Calculated properties

Q: What does B3LYP give for Ta2O5 in C2/m (+4.5% shear strain between [001] and [010])?
A: The theoretical smallest direct gap is 5.140 eV and the median energy of the optical transitions is 9.664 eV.
As measured, unstrained Ta2O5 (Amm2) has a band gap of 4.0 eV (powder, diffuse reflectance).

Q: What does SOGGA11-X give for ordered In0.4Ga0.6P0.8Sb0.2 in R3m?
A: The theoretical smallest direct gap is 1.928 eV.